Computed values

- AlSb in F-43m, -1% uniaxial strain along [111]: GW (G0W0 from PBE) (remark: doubtful: the k-points may have missed a band edge, or a crossing of bands) calculated band gap 1.6 eV [experiment: unstrained AlSb (zincblende, F-43m): band gap 1.58 eV (300 K)]
- Cs₂NaAlCl₆ in Fm3̄m: LDA calculated band gap 3.9 eV
- Ni3Sn-type La₃Al in P6₃/mmc: PBEsol calculated band gap 0.0 eV [experiment: band gap 0 eV (a metal, no gap)]
- AlRhCo2 in R-3m: PBE calculated band gap 0.0 eV
- Al₈C₃Si₃ in Cm, +2% (001) biaxial strain: RPBE calculated band gap 0.0 eV
- 6H-SiC in P63mc, started as P63mc: revPBE calculated band gap 2.0 eV [experiment: band gap 3.0 eV (6H, UV-Vis-NIR transmission)]
- Ca₂BiNbO₆ in Pmm2: rVV10 calculated band gap 1.4 eV
- PtNiGeSi in P2₁/m, shear strain of +4.5% between the [001] and [010] directions: r2SCAN calculated band gap 0.0 eV
- MnFeCo2Ni4 in Pmm2, -1% uniaxial strain along [100]: r2SCAN calculated band gap 0.0 eV
- silver carbonate in P2₁/m, uniaxial strain ∥ [010]: -0.8%: PBEsol calculated band gap 0.5 eV [experiment: unstrained Ag2CO3 (monoclinic, P21/m): band gap 2.5 eV]
- MgZn2Se3 in Imm2, +3% uniaxial strain along [001]: PBEsol calculated band gap 1.5 eV
- SrTi₂SnO₆ in P4/mmm: HSE06 calculated band gap 2.6 eV